[r2SCAN] Nb5Cr in Cmmm: a-axis length = 4.709 Å, lattice constant b = 13.34 Å, c = 3.239 Å, ρ_calc = 8.427 g/cm³, average nearest-neighbor distance = 2.686 Å, shortest Cr nearest-neighbour distance = 2.636 Å
[r2SCAN] C4HfMoSi2 in No. 156, +2% (0001) biaxial strain: a-axis length = 3.288 Å, c = 10.84 Å, ρ_calc = 6.192 g/cm³, average nearest-neighbor distance = 1.950 Å, shortest Si nearest-neighbour distance = 1.837 Å, longest Si bond length in the first coordination shell = 1.993 Å
[r2SCAN] InNaS2 in No. 164: a-axis length = 3.796 Å, c = 6.757 Å, ρ_calc = 3.977 g/cm³, average nearest-neighbor distance = 2.709 Å
[r2SCAN] AlCu in No. 191: a-axis length = 4.993 Å, ρ_calc = 5.049 g/cm³, average nearest-neighbor distance = 2.505 Å, shortest Al nearest-neighbour distance = 2.497 Å, longest Al bond length in the first coordination shell = 2.521 Å; vs expt.: AlCu (body-centered orthorhombic): density 5.13 g/cm³
[r2SCAN+rVV10] BSe in No. 166: a-axis length = 3.257 Å, c = 21.25 Å, ρ_calc = 4.583 g/cm³, average nearest-neighbor distance = 1.888 Å, minimum pair distance r_min around B sites = 1.682 Å
[HSE06] GaVO4 in I-4 (remark: doubtful: two programs disagree under PBEsol): a-axis length = 5.564 Å
[HSE06] M-O4TaY in No. 15: a-axis length = 6.966 Å, lattice constant b = 10.96 Å, c = 5.049 Å, ρ_calc = 7.563 g/cm³, average nearest-neighbor distance = 1.957 Å, angle between the a and c axes of the conventional cell = 130.5 deg; vs expt.: b = 10.922 Å (powder X-ray diffraction, on the paper's own axes); O4TaY (phase not stated): density 7.5 g/cm³ (Nb-activated phosphor)
[r2SCAN] BiSc2Te in No. 12: a-axis length = 7.290 Å, lattice constant b = 4.209 Å, c = 7.286 Å, ρ_calc = 6.719 g/cm³, average nearest-neighbor distance = 2.970 Å, mean interatomic distance between scandium and its 6 nearest neighbouring atoms = 2.976 Å
[HSE06] O4SnZn2 in No. 65: a-axis length = 5.722 Å, lattice constant b = 8.920 Å, c = 3.219 Å, ρ_calc = 6.336 g/cm³, average nearest-neighbor distance = 1.960 Å; vs expt.: O4SnZn2 (spinel, Fd-3m): density 6.393 g/cm³ (X-ray density)
[r2SCAN] H4PtSr2 in No. 139: a-axis length = 3.829 Å, c = 14.00 Å, ρ_calc = 6.055 g/cm³, average nearest-neighbor distance = 2.091 Å
[r2SCAN] Ca2F2S in No. 139: a-axis length = 3.698 Å, c = 12.03 Å, ρ_calc = 3.032 g/cm³, average nearest-neighbor distance = 2.453 Å, mean interatomic distance between calcium and its 4 nearest neighbouring atoms = 2.293 Å
[r2SCAN] AsCTi2 in No. 194: a-axis length = 3.202 Å, c = 11.94 Å, ρ_calc = 5.720 g/cm³, average nearest-neighbor distance = 2.281 Å
[r2SCAN] CNTi4 in No. 65: a-axis length = 7.030 Å, lattice constant b = 7.032 Å, c = 3.078 Å, ρ_calc = 4.747 g/cm³, average nearest-neighbor distance = 2.088 Å, mean interatomic distance between titanium and its 3 nearest neighbouring atoms = 2.095 Å
[r2SCAN] AsGaInN in No. 26: a-axis length = 3.815 Å, lattice constant b = 6.543 Å, c = 5.985 Å, ρ_calc = 6.079 g/cm³, average nearest-neighbor distance = 2.144 Å
[r2SCAN] Al3Au2HfIrTi2 in No. 38: a-axis length = 4.040 Å, lattice constant b = 11.47 Å, c = 6.561 Å, ρ_calc = 10.28 g/cm³, average nearest-neighbor distance = 2.576 Å
[HSE06] S2TeY2 in No. 71: a-axis length = 4.190 Å, lattice constant b = 5.341 Å, c = 13.49 Å, ρ_calc = 4.066 g/cm³, average nearest-neighbor distance = 2.790 Å, mean interatomic distance between tellurium and its 4 nearest neighbouring atoms = 3.068 Å
[r2SCAN] In3Ga2As4Sb in R3m: a-axis length = 4.260 Å, c = 52.46 Å, ρ_calc = 5.470 g/cm³, average nearest-neighbor distance = 2.558 Å, shortest As nearest-neighbour distance = 2.454 Å, longest As bond length in the first coordination shell = 2.650 Å
[r2SCAN] half-Heusler PtSbYb: a-axis length = 6.572 Å, ρ_calc = 11.47 g/cm³, average nearest-neighbor distance = 2.846 Å, mean interatomic distance between platinum and its 8 nearest neighbouring atoms = 2.846 Å; vs expt.: a = 6.47 Å (half-Heusler MgAgAs type, X-ray diffraction)
[r2SCAN] chalcopyrite P2SnZn, at 2 GPa: a-axis length = 5.599 Å, c = 11.23 Å, ρ_calc = 4.643 g/cm³, average nearest-neighbor distance = 2.393 Å, shortest P nearest-neighbour distance = 2.356 Å, longest P bond length in the first coordination shell = 2.502 Å; vs expt.: P2SnZn (chalcopyrite, I-42d) at ambient pressure: a = 5.65, c = 11.3 Å (298 K), density 4.52 g/cm³ (298 K, X-ray)
[r2SCAN] Mg2Cd3S5 in R-3m: a-axis length = 3.786 Å, c = 46.52 Å, ρ_calc = 4.710 g/cm³, average nearest-neighbor distance = 2.669 Å
[r2SCAN+rVV10] Sb2SnTe4 in No. 166, uniaxial strain ∥ [1-100]: -1.5%: a-axis length = 4.288 Å, c = 42.40 Å, ρ_calc = 6.378 g/cm³, average nearest-neighbor distance = 3.040 Å, shortest Sn nearest-neighbour distance = 3.118 Å, longest Sn bond length in the first coordination shell = 3.125 Å; vs expt.: unstrained Sb2SnTe4 (R-3m): a = 4.296, c = 41.542 Å (powder X-ray diffraction at room temperature); unstrained Sb2SnTe4 (trigonal, R-3m): density 6.493 g/cm³ (calculated from lattice parameters)
[r2SCAN] Bi2GeO5 in No. 36: a-axis length = 15.72 Å, lattice constant b = 5.519 Å, c = 5.401 Å, ρ_calc = 8.086 g/cm³, average nearest-neighbor distance = 1.956 Å, mean interatomic distance between bismuth and its 6 nearest neighbouring atoms = 2.378 Å; vs expt.: a = 15.667, b = 5.493, c = 5.376 Å (diffraction, on the paper's own axes)
[r2SCAN] BaCdSn in P63/mmc: a-axis length = 4.950 Å, c = 9.739 Å, ρ_calc = 5.921 g/cm³, average nearest-neighbor distance = 3.157 Å
[r2SCAN] wurtzite CdTe in No. 186: a-axis length = 4.632 Å, c = 7.596 Å, ρ_calc = 5.648 g/cm³, average nearest-neighbor distance = 2.839 Å, mean interatomic distance between cadmium and its 4 nearest neighbouring atoms = 2.840 Å; vs expt.: a = 4.57, c = 7.47 Å (wurtzite, 298 K), density 5.9 g/cm³ (wurtzite, 300 K)
[r2SCAN] In3P2Sb in No. 119: a-axis length = 4.331 Å, c = 18.34 Å, ρ_calc = 5.100 g/cm³, average nearest-neighbor distance = 2.621 Å, shortest In nearest-neighbour distance = 2.588 Å, longest In bond length in the first coordination shell = 2.778 Å
[r2SCAN] RbLi2InCl6 in R-3: a-axis length = 6.426 Å, c = 23.50 Å, ρ_calc = 2.530 g/cm³, average nearest-neighbor distance = 2.607 Å, mean interatomic distance between chlorine and its 3 nearest neighbouring atoms = 2.565 Å
[HSE06] HgMgSe3Zn in No. 156, -3% (11-20) biaxial strain: a-axis length = 4.145 Å, c = 9.979 Å, ρ_calc = 5.734 g/cm³, average nearest-neighbor distance = 2.503 Å, shortest Se nearest-neighbour distance = 2.433 Å, longest Se bond length in the first coordination shell = 2.627 Å
[r2SCAN] AuNiO2 in No. 166: a-axis length = 2.955 Å, c = 18.08 Å, ρ_calc = 10.48 g/cm³, average nearest-neighbor distance = 1.984 Å, mean interatomic distance between nickel and its 6 nearest neighbouring atoms = 1.968 Å
[r2SCAN] Ag3InSr2 in No. 8, at 2 GPa: a-axis length = 10.94 Å, lattice constant b = 4.875 Å, c = 7.694 Å, ρ_calc = 6.661 g/cm³, average nearest-neighbor distance = 2.961 Å, shortest Ag nearest-neighbour distance = 2.803 Å
[r2SCAN] AuGeSc in No. 216: a-axis length = 6.235 Å, ρ_calc = 8.621 g/cm³, average nearest-neighbor distance = 2.700 Å, mean interatomic distance between germanium and its 4 nearest neighbouring atoms = 2.700 Å
[r2SCAN] AlAs2In4Sb3 in No. 44: a-axis length = 4.443 Å, lattice constant b = 4.462 Å, c = 31.43 Å, ρ_calc = 5.337 g/cm³, average nearest-neighbor distance = 2.701 Å
[r2SCAN] AgInMg2Te4 in No. 121: a-axis length = 6.518 Å, c = 12.79 Å, ρ_calc = 4.779 g/cm³, average nearest-neighbor distance = 2.801 Å